Computed values

Q: What does AM05 give for Na3AlF6 (space group I4/mmm)?
A: The theoretical bandgap is 5.4 eV.

Q: What does DFT-r2SCAN give for Hg2Sr3P4 (space group C2/m, monoclinic)?
A: The lowest ω_opt(Γ) (< 0 if imaginary) is 50.18 cm^-1.

Task: estimate the DFT (LDA) result for AgCa (space group Pm-3m, cubic).
Answer: N(E) within ~0.2 eV of EF 0.705 states/eV per atom, average band velocity magnitude at EF 6.559 10⁵ m/s, arithmetic mean of the Voigt and Reuss shear moduli 21.36 GPa, aggregate Young's modulus Y (VRH) 56.03 GPa, elastic tensor component C11 69.95 GPa and elastic tensor component C12 39.34 GPa

Q: What does SevenNet-0 (machine-learned potential) give for CaGe2O5 (space group P-1, triclinic)?
A: The atomic volume is 12 Å³ per atom.
Experiment gives it a volume of 11.35 Å³/atom (diffraction).

Task: estimate the SevenNet-0 (machine-learned potential) result for ZnFe2Ti (space group P4/mmm, tetragonal) (remark: doubtful: it relaxed to a cell whose proportions differ from the given one's by over 8%).
Answer: lowest ω_opt(Γ) (< 0 if imaginary) 170.4 cm^-1

Task: estimate the PET-MAD-S 1.6+D3(BJ) (machine-learned potential) result for ordered BiTeI0.5Cl0.5 (space group P3m1, trigonal).
Answer: lowest ω_opt(Γ) (< 0 if imaginary) 14.10 cm^-1

Task: estimate the MACE-MPA-0 (machine-learned potential) result for AlCuPtY3Mg3 (space group P-6, hexagonal).
Answer: arithmetic mean of the Voigt and Reuss shear moduli 27.34 GPa, aggregate Young's modulus Y (VRH) 71.40 GPa, elastic tensor component C11 93.95 GPa, elastic tensor component C12 32.06 GPa, elastic tensor component C13 56.64 GPa and elastic tensor component C33 73.70 GPa

Task: estimate the DFT-PBEsol result for barium magnesium fluoride (space group Cmcm, orthorhombic) (+3% uniaxial strain along [010], other dimensions held) (remark: doubtful: two programs disagree under PBEsol).
Answer: mh* (harmonic average over directions) 7.606 m_e